Calculated properties

r²SCAN+D3(BJ) run on monoclinic C2H4O2SSe [No. 7], at 1.5 GPa finished: length of lattice vector a = 5.391 angstrom, lattice parameter b = 5.247 angstrom, unit cell dimension c = 8.487 angstrom, crystal density = 2.675 g cm⁻³, average nearest-neighbor distance = 1.282 angstrom, shortest bond length from O to its first coordination sphere = 1.447 angstrom [lab value: C2H4O2SSe (Pc): a = 5.62, b = 5.429 Å (single crystal, 173 K, single-crystal X-ray diffraction, on the paper's own axes)]